Within r2SCAN, substitutional P on the Cu site (P$_{\mathrm{Cu}}$) in Cu$_2$O (Pn$\bar{3}$m) (1/32 substitution) (remark: doubtful: the moment doesn't fit the electron count, so bands are partly filled on this k-mesh) is found to have a cell spin magnetic moment of 1.852 Bohr magnetons and a maximum site-projected spin moment of 0.341 Bohr magnetons. a NiLaSiN(100) slab (P4/nmm) (thickness t = 7.6 Å) was studied in optB86b-vdW, where its electronic density of states near the Fermi level (within about 0.2 eV) equals 0.591 states/eV per atom. A neutral S-on-W antisite (S$_{\mathrm{W}}$) in a sheet of MoWS$_3$Se (36 atoms per supercell, pure elements as reference) was studied in PBEsol, where its formation energy equals 5.66 eV. Within r2SCAN, Ni$_3$Pt$_4$Fe$_2$ (C2/m) is found to have an electronic density of states near the Fermi level (within about 0.4 eV) of 0.773 states/eV per atom, a spin polarisation near the Fermi level of -58.24 % and a maximum site-projected spin moment of 3.287 Bohr magnetons. Within r2SCAN+D3(BJ), Sn$_5$S$_6$Se$_4$ (C2/m) is found to have an atomic volume of 24.4 Å³/atom. NbPtS2Se2 (Cm) was studied in r2SCAN+D3(BJ), where its cell parameter a equals 13.12 Å, its b-axis lattice constant equals 3.504 Å, its unit cell dimension c equals 6.001 Å, its ρ equals 6.865 g/cm3, its average nearest-neighbour interatomic distance equals 2.430 Å and its average distance d$_{avg}$ from Se to the 3 nearest atoms equals 2.598 Å. a RhMnHf$_2$(110) slab (P4/mmm) (thickness t = 8.9 Å) was studied in r2SCAN, where its electronic density of states near the Fermi level (within about 0.2 eV) equals 0.521 states/eV per atom, its spin polarisation near the Fermi level equals -32.71 % and its maximum site-projected spin moment equals 3.501 Bohr magnetons. The (11-20) surface of PdAuSnSb (P3m1) (8.4 Å film) was studied in SevenNet-l3i5 (machine-learned potential), where its surface energy σ equals 0.45 J/m2. Within r2SCAN+D3(BJ), Sb substituting for Se (site 1 of 4) in In3GaSe4 (P-6m2) (1 in 24) is found to have a cell parameter a of 3.975 Å, a unit cell dimension c of 33.31 Å, an average distance from the impurity site to the 3 nearest atoms of 2.614 Å and an atomic volume change ΔΩ/Ω$_0$ of 0.556 %. Within r2SCAN, a GaCdAgTe$_3$(010) slab (Cm) (thickness t = 6.7 Å) is found to have an ionization energy of 5.34 eV. Within r2SCAN+SOC, a Zn$_4$Pt$_5$Mg(110) slab (P4/mmm) (thickness t = 8.1 Å) is found to have an electronic density of states near the Fermi level (within about 0.2 eV) of 0.361 states/eV per atom. Ru substituting for Rh in Sc4RhNi2Zn (R-3m) (1 in 4) was studied in HSE06, where its ΔE$_{sub}$ equals 0.75 eV. Within r2SCAN+SOC, a neutral Te-on-In antisite (6-fold site) in In2Ga2S3Te (Pm) (32-atom cell, from the pure elements) is found to have a formation energy of 2.21 eV. a Zn$_3$Cd$_2$S$_3$Se$_2$(11$\bar{2}$0) slab (R3m) (thickness t = 8.0 Å) was studied in PBEsol, where its surface energy σ equals 0.35 J/m2. Pd$_2$K$_4$TeSe$_3$ (Cm) was studied in PBEsol, where its G$_H$ equals 9.74 GPa, its VRH Young's modulus equals 26.19 GPa, its highest Gamma-point phonon wavenumber of the calculated cell equals 233.7 cm⁻¹, its E$_{mix}$ (ref. K$_2$PdSe$_2$ and K$_2$PdTe$_2$, both Cmc21) equals 8.819 meV atom⁻¹, its ν (Hill average) equals 0.344 and its longitudinal sound velocity v$_l$ (polycrystalline) equals 3.102 km s⁻¹. MnAuAg (I4mm) was studied in HSEsol, where its magnetic moment per atom equals 1.45 μB per atom. Within DD-r2SCANH, a neutral Sr-on-Cd antisite (Sr$_{\mathrm{Cd}}$) in Cd$_2$SrK$_2$O$_4$ (C2/m) (27-atom simulation cell) is found to have a calculated largest eigenvalue gap in the neighborhood of the Fermi level of 3.842 eV and a calculated E$_{LUMO}$ − E$_{HOMO}$ of 3.842 eV. As substituting for P (site 4 of 4) in RuSi4P4 (P1) (1 in 24) was studied in HISS, where its calculated largest eigenvalue gap in the neighborhood of the Fermi level equals 2.596 eV and its calculated E$_{LUMO}$ − E$_{HOMO}$ equals 2.596 eV. In experiments on undoped RuSi4P4 (P1), the optical gap is 1.9 eV (at an unstated temperature, by diffuse reflectance). Pb$_3$Co$_{11}$Si$_2$ (P4/mmm) was studied in PBEsol, where its E$_f$ equals 0.15 eV atom⁻¹. Within MS2, the (100) surface of K2PtH4 (P42/mnm) (11.1 Å film) is found to have an ionization energy of 4.66 eV. Within optB86b-vdW, a GaPtGe(110) slab (F$\bar{4}$3m) (thickness t = 4.2 Å) (remark: doubtful) is found to have an electron work function of 4.76 eV. Within PBEsol+DMFT, Cr$_2$Zr$_2$HfN$_5$ (C2/m) is found to have a maximum PM-phase persistent d-shell moment of 2.341 Bohr magnetons and a largest instantaneous d-shell moment m$_{inst}$ of 2.777 Bohr magnetons. an In$_3$Pd$_2$Ca$_2$(110) slab (C2/m) (thickness t = 8.0 Å) was studied in HSE06 (remark: doubtful), where its electronic density of states near the Fermi level (within about 0.2 eV) equals 0.431 states/eV per atom. A (101) film of Ag2In (about 8 Å thick ({610} on the underlying cubic axes), with Sn for the outermost In) was studied in PBEsol (remark: doubtful), where its electronic density of states near the Fermi level (within about 0.2 eV) equals 0.368 states/eV per atom.